As measured, LaNi2P2 (I4/mmm) has a volume of 15.47 Å³/atom (diffraction). With DFT (r2SCAN), we obtain for the lanthanum nickel phosphide LaNi2P2 (I4/mmm) a mean atomic volume of 15 Å³ per atom.
With DFT (PBEsol), we obtain for Si2S3O (C2) ((010) in-plane biaxial strain of +1%) a softest optical mode frequency at q = 0 (negative if unstable) of 99.23 cm⁻¹.
Calculations on intermetallic CoMo3 (Immm) (-0.5% uniaxial strain parallel to [001]) with DFT (r2SCAN) yield a calculated Eg of 0.0 eV.
With DFT (r2SCAN), we obtain for rutile TiO2 (P42/mnm) (remark: doubtful: two programs disagree under PBEsol) a softest optical mode frequency at q = 0 (negative if unstable) of 76.94 cm⁻¹.